Computed values

Nd₃Ru₄Os₂P₆ (No. 139) | DFT-r2SCAN | modulus of rigidity: 67 GPa | E: 165 GPa
Ba₃Zr₂S₇ (No. 139) | r2SCAN+rVV10 | atomic volume: 26.6 Å3/atom [observed: volume 26.55 Å³/atom (295 K, diffraction)]
Ca₂FeN₂ (No. 12) | DFT-PBE | max. atomic moment: 2.08 Bohr magnetons | saturation magnetisation μ_0M_s: 0.00 T | energy change from FM to the most stable non-FM ordering: -88 meV per magnetic atom
KMoCl₆ (No. 5) | r2SCAN+U+rVV10 | total magnetic moment per atom: 0.00 μ_B/atom
LaSbO4 (P2/c) | DFT-r2SCAN | E_form: -2.54 eV atom⁻¹
Ba₄Mn₂Nb₂O₁₁ (No. 139) | r2SCAN+U | total magnetic moment per atom: 0.00 μ_B/atom
KLi₄Br₅ (No. 9) | r2SCAN+rVV10 | atomic volume: 27.7 Å3/atom
BaCO₃ (No. 225) | DFT-HSE06 | atomic volume: 25.0 Å3/atom [observed: BaCO3 (Pnma): volume 15.22 Å³/atom (diffraction)]
Eu₂TiWO₆ (No. 225) | DFT-r2SCAN | modulus of rigidity: 92 GPa | E: 240 GPa
NaLa₂FeO₆ (No. 14) | r2SCAN+U | atomic volume: 12.5 Å3/atom
BaCdOTe (No. 186) | HSEsol | calculated bandgap energy: 2.50 eV
Zr₂N (No. 10) | DFT-r2SCAN | total magnetic moment per atom: 0.00 μ_B/atom
AgIn2Te3I (Cm) | r2SCAN+rVV10 | ρ: 5.56 g/cc | decomposition energy ΔE_d (compound minus competing phases): 19 meV/atom | cohesive energy E_c: 2.88 eV atom⁻¹
AgVF7 (P21) | r2SCAN+U | saturation magnetisation μ_0M_s: 0.00 T | energy change from FM to the most stable non-FM ordering: -93 meV per magnetic atom
Ba3NiO4 (P4/mbm) | r2SCAN+U | total magnetic moment per atom: 0.00 μ_B/atom
NiSO4·H2O (C2/c) | r2SCAN+rVV10 | atomic volume: 9.3 Å3/atom [observed: volume 9.49 Å³/atom (113 K, diffraction)]